When LTO lanthanum cuprate (under +0.75% shear between [001] and [100]) is calculated with SevenNet-0 (machine-learned potential), the E_strained − E_unstrained is 0.174 meV/atom and the τ_shear is 0.531 GPa.

We ran DFT (PBEsol) on Fe2Pd2Ni5 in C2/m (+3% biaxial strain in the (010) plane) and found that its DOS near EF (about ±0.2 eV) is 0.858 states/eV per atom, its degree of spin polarisation around EF is -62.08 %, its largest on-site spin moment is 2.919 μ_B, its E_strained − E_unstrained is 12.14 meV/atom and its average in-plane normal stress (+ tensile, − compressive) is 5.064 GPa.

When Fe5In2Si in Fmmm (using the Fe5Al2Si cell parameters) is calculated with hybrid DFT (HSE06), the DOS near EF (about ±0.4 eV) is 0.352 states/eV per atom, the degree of spin polarisation around EF is -21.50 % and the largest on-site spin moment is 2.902 μ_B.

We ran HSE06+D3 on mercurous iodide (HgI) in I4/mmm (pressurized to 0.5 GPa) and found that its computed band-gap energy is 2.34 eV. As measured, HgI (I4/mmm) has a band gap of 2.37 eV (at 300 K, by optical absorption, on a single crystal).

We ran DFT (r2SCAN) on Hf5Te4 in I4/m (under +3% shear between [001] and [100]) and found that its mean nearest-neighbor separation is 2.911 Å, its smallest first-neighbour distance of hafnium is 2.887 Å and its longest center-to-vertex distance in the Hf coordination polyhedron is 3.786 Å.

When NdOI in P4/nmm is calculated with rVV10, the length of lattice vector a is 4.103 Å, the lattice constant c is 9.070 Å, the ρ is 6.247 g/cm^3 and the mean nearest-neighbor separation is 2.720 Å. As measured, NdOI (P4/nmm) has a = 4.051, c = 9.172 Å.

When AgI3 in R-3m (pressurized to 6 GPa) is calculated with hybrid DFT (HSE06), the computed band-gap energy is 0.40 eV.

When C10H8N2S in P-1 (pressurized to 1.5 GPa) is calculated with rVV10, the CBM effective mass is 2.40 m_e.

When TaNi7 in Fm-3m (+3% axial strain in the [110] direction) is calculated with EAM (force field), the cell volume per atom is 11.6 Å³ per atom.

When CrPt3Se8 in C2/m is calculated with hybrid DFT (HSE06), the magnetic moment per atom is 0.23 μB/atom.

We ran SevenNet-0 (machine-learned potential) on TaRhCoZn in I-4m2 and found that its cell volume per atom is 14.1 Å³ per atom.

We ran DFT (PBEsol) on Hg3S2Se in P-4m2 (P-4m2 configuration, 44% heteroatomic pairs) and found that its cell volume per atom is 26.6 Å³ per atom.

When Pt5Li in P4/mmm is calculated with PET-OMat-S (machine-learned potential), the ΔEf is -0.16 eV/atom.

When Zn4AlGaO7 in P63/mmc is calculated with TASK, the computed band-gap energy is 2.72 eV.

When C12H16NiO2S8 in P-1 is calculated with HISS, the computed band-gap energy is 0.86 eV.

When CaLaPd2As2 in P-3m1 (-0.75% isotropic strain within the (0001) plane) is calculated with DFT (r2SCAN), the cell volume per atom is 21.7 Å³ per atom.

When Sc3VIr4 in R-3m is calculated with DFT (PBEsol), the ΔEf is -0.74 eV/atom.

We ran DFT (r2SCAN) on Sr2NbIrO6 in Fm-3m and found that its Poisson's ratio from the Hill-averaged bulk and shear moduli is 0.319, its vL (polycrystal) is 6.458 km s⁻¹, its transverse acoustic velocity vT in polycrystalline form is 3.328 km s⁻¹ and its Debye temperature from elastic wave velocities is 474.6 K.

We ran DFT (r2SCAN) on ordered In0.5Al0.25Ga0.25S in C2 (pressurized to 4 GPa) and found that its cell volume per atom is 21.5 Å³ per atom.

We ran PBEsol+DMFT on CoTa in Pm-3m (remark: not the ground state) and found that its highest long-lived on-site d-electron moment in the paramagnetic (PM) phase is 0.823 μ_B, its max. d-shell μ_inst is 1.590 μ_B and its quasiparticle mass enhancement is 2.194.

We ran r2SCAN+D3(BJ) on As2S2Se in R-3m (+0.75% isotropic strain within the (0001) plane) and found that its CBM effective mass is 0.19 m_e.

When La2Rh4CoAs3 in P-4m2 is calculated with MACE-MPA-0 (machine-learned potential), the ΔEf is -0.84 eV/atom.

When Sr2ZrO2Se2 in I4/mmm is calculated with DFT (PBEsol), the static εr is 32.1.

We ran r2SCAN+rVV10 on MnSe5F in P1 and found that its DOS near EF (about ±0.2 eV) is 0.174 states/eV per atom, its degree of spin polarisation around EF is 27.83 % and its largest on-site spin moment is 4.396 μ_B.

When YPtAlGe in Cmcm (-4.5% biaxial strain in the (001) plane) is calculated with BEEF-vdW, the cell volume per atom is 18.7 Å³ per atom.

We ran DFT (r2SCAN) on V2GaO6 in C2/m and found that its cell volume per atom is 10.5 Å³ per atom.

We ran DFT (PBEsol) on Pt2In3 in P-3m1 (-1.5% axial strain in the [0001] direction) and found that its DOS near EF (about ±0.2 eV) is 0.245 states/eV per atom, its E_strained − E_unstrained is 1.856 meV/atom and its σ (uniaxial, tension positive) is -2.142 GPa.

When Ni3S4 in R-3m is calculated with PBEsol+DMFT, the highest long-lived on-site d-electron moment in the paramagnetic (PM) phase is 0.062 μ_B, the max. d-shell μ_inst is 1.103 μ_B and the quasiparticle mass enhancement is 1.198.

We ran MACE-MPA-0 (machine-learned potential) on CoRh2Pd2 in I4/mmm (remark: without LO-TO splitting) and found that its ω_max(Γ) is 211 cm-1.

When CsRb2MnO4 in I-4 is calculated with hybrid DFT (HSE06), the magnetic moment per atom is 0.25 μB/atom.

When Zn4NiMnGa2 in P4/mmm is calculated with DFT (PBEsol) (remark: not the ground state), the DOS near EF (about ±0.2 eV) is 0.529 states/eV per atom, the degree of spin polarisation around EF is -32.22 %, the elastic modulus C11 is 100.4 GPa, the elastic modulus C12 is 75.65 GPa, the elastic modulus C13 is 97.73 GPa and the elastic modulus C33 is 154.9 GPa.

We ran optB88-vdW on ordered SbGaSe1.5Te1.5 in P2/m (remark: doubtful: it includes the strain energy of another functional's geometry) and found that its ΔEf is -0.19 eV/atom.